Computed values

cubic TiNbRu₂ (space group Fm-3m, no. 225)
functional: PET-OMAD-S (machine-learned potential)
atomic volume: 14.8 A^3/atom

tetragonal Li₂CdSnTe₄ (space group I-42m, no. 121)
functional: r2SCAN meta-GGA
atomic volume: 33.0 A^3/atom

hexagonal SrAgP (space group P6₃/mmc, no. 194)
functional: MACE-MPA-0 (machine-learned potential)
atomic volume: 23.8 A^3/atom
experiment: volume 23.09 Å³/atom (diffraction)

tetragonal MoFe₂GaN (space group P4/mmm, no. 123)
functional: SevenNet-l3i5 (machine-learned potential)
atomic volume: 11.4 A^3/atom

trigonal HfNb₃Mo₂N₆ (space group P3m1, no. 156)
functional: HSE06 hybrid DFT
atomic volume: 10.4 A^3/atom

B2 ZnY (space group Pm-3m)
functional: DFT-LDA
atomic volume: 21.0 A^3/atom
experiment: volume 22.90 Å³/atom (diffraction)

tetragonal Pd₅InP (space group P4/mmm, no. 123)
functional: r2SCAN+rVV10
atomic volume: 15.3 A^3/atom

rhombohedral Y₂In₂S (space group R-3m, no. 166), +2% biaxial strain in the (0001) plane
functional: r2SCAN meta-GGA
atomic volume: 27.3 A^3/atom

monoclinic Ba₂PbSnSe₃S (space group Pm, no. 6)
functional: DFT (PBEsol)
atomic volume: 30.7 A^3/atom

hexagonal CaMg₇ (space group P-6m2, no. 187)
functional: DFT (PBEsol)
atomic volume: 24.5 A^3/atom

tetragonal TaWGeSi₃ (space group P4mm, no. 99)
functional: DFT (PBEsol)
atomic volume: 14.2 A^3/atom

2H-tungsten diselenide, -0.5% uniaxial strain along [11-20]
functional: r2SCAN+D3(BJ)
atomic volume: 20.5 A^3/atom
experiment: unstrained WSe2 (P63/mmc): volume 20.15 Å³/atom (diffraction)

cubic RbSrIrH₆ (space group F-43m, no. 216)
functional: DFT (PBEsol)
atomic volume: 13.4 A^3/atom

tetragonal Li₂PbGeS₄ (space group I-42m, no. 121), -1.2% uniaxial strain along [001]
functional: PET-OMAD-S (machine-learned potential)
atomic volume: 20.2 A^3/atom

tetragonal Sc₄SiSe₃ (space group I4/mmm, no. 139), -2% uniaxial strain along [100]
functional: PET-OMAD-S (machine-learned potential)
atomic volume: 19.4 A^3/atom

hexagonal ZrPdGe (space group P6₃mc, no. 186)
functional: PET-MAD-S 1.6 (machine-learned potential)
atomic volume: 17.7 A^3/atom

tetragonal Si₃Ge₂Sn (space group I-4m2, no. 119)
functional: HSE06 hybrid DFT
atomic volume: 23.1 A^3/atom

orthorhombic ordered Ga₀.₇₅Al₀.₂₅P₀.₂₅As₀.₇₅ (space group Pmm2, no. 25), +1% biaxial strain in the (001) plane
functional: DFT (PBEsol)
atomic volume: 22.3 A^3/atom

CaC2-type barium peroxide
functional: r2SCAN meta-GGA
atomic volume: 16.6 A^3/atom
experiment: volume 16.52 Å³/atom (diffraction)

monoclinic B₄N₂AsP (space group Pm, no. 6), at 4.5 GPa
functional: DFT (PBEsol)
atomic volume: 8.8 A^3/atom

tetragonal Zr₂TiNbGe₂ (space group P-4m2, no. 115)
functional: PET-OMat-S (machine-learned potential)
atomic volume: 18.5 A^3/atom

calcium oxide
functional: N12
atomic volume: 13.4 A^3/atom
experiment: volume 13.95 Å³/atom (298 K, diffraction)

monoclinic PbZn₃TeS₃ (space group Pm, no. 6)
functional: MACE-MPA-0 (machine-learned potential)
atomic volume: 25.3 A^3/atom

orthorhombic magnesium titanate (space group Cmcm, no. 63)
functional: r2SCAN meta-GGA
atomic volume: 9.7 A^3/atom
experiment: MgTiO3 (R-3): volume 10.25 Å³/atom (diffraction)